SrCdSiS4 in I-4 by HSE06 -> calculated VBM–CBM gap 3.27 eV; vs experimental value: SrCdSiS4 (orthorhombic): band gap 3.61 eV (single crystal)
tetragonal SnHgTl$_{2}$S$_{4}$ in I$\bar{4}$2m, #121 by r2SCAN -> net magnetic moment μ 0.00 μB/atom
monoclinic Eu$_{4}$CaN$_{3}$ in C2/m, #12 by r²SCAN+U -> E(trivalent) − E(divalent) 0.17 eV per ion, volume contraction on going from the divalent to the trivalent state 8.6 %
MgI2 in I-42d by r²SCAN+rVV10 -> net magnetic moment μ 0.00 μB/atom
triclinic FeCsGe$_{2}$O$_{6}$ in P1, #1 by r²SCAN+U -> maximum on-site magnetic moment 3.81 μB, saturation magnetisation μ_0M_s 0.00 T, E(lowest non-FM order) − E(FM) -7 meV per magnetic atom
α-MoSi2 in I4/mmm by r2SCAN -> average volume per atom 13.4 Å^3/atom; vs experimental value: volume 13.42 Å³/atom (diffraction)
monoclinic CoFeO$_{4}$H$_{2}$ in Pm, #6 by r2SCAN -> density 4.90 g cm⁻³, E$_{compound}$ − E$_{competing}$ phases 37 meV per atom, E$_{coh}$ 4.49 eV per atom
rhombohedral AuAgF$_{6}$ in R$\bar{3}$, #148 by HSE06 -> calculated minimum vertical gap between the valence and conduction bands 1.73 eV
triclinic Sn$_{2}$PbF$_{6}$ in P$\bar{1}$, #2 by r²SCAN+rVV10 -> calculated VBM–CBM gap 3.58 eV
monoclinic CrCoLa$_{2}$O$_{6}$ in P2$_{1}$/c, #14 by HSE06 -> calculated minimum vertical gap between the valence and conduction bands 3.02 eV, density 7.13 g cm⁻³
MnF2 in P-31m by r²SCANh -> maximum on-site magnetic moment 4.29 μB, saturation magnetisation μ_0M_s 0.51 T, E(lowest non-FM order) − E(FM) -26 meV per magnetic atom; vs experimental value: MnF2 (rutile, P42/mnm): ordered moment 5 μB (for Mn)
Yb2Zr3O8 in C2/m by r2SCAN -> density 6.76 g cm⁻³, E$_{compound}$ − E$_{competing}$ phases 52 meV per atom, E$_{coh}$ 6.93 eV per atom
tetragonal VCsOF$_{3}$ in P4mm, #99 by r²SCAN+rVV10 -> ΔE$_{f}$ -3.10 eV per atom
orthorhombic FeAgSr$_{2}$O$_{5}$ in Ima2, #46 by r²SCAN+U -> average volume per atom 14.5 Å^3/atom
monoclinic TiCl$_{3}$ in C2/m, #12 by r²SCAN+rVV10 -> ΔE$_{f}$ -1.95 eV per atom; vs experimental value: TiCl3 (phase not stated): formation enthalpy -165 kcal/mol, or -1.79 eV/atom (298 K)
tetragonal Ag$_{2}$K$_{3}$Te$_{6}$ in I4/mmm, #139 by r²SCAN+rVV10 -> density 5.12 g cm⁻³, E$_{compound}$ − E$_{competing}$ phases 11 meV per atom, E$_{coh}$ 2.80 eV per atom, total DOS at the Fermi energy 0.38 per eV per atom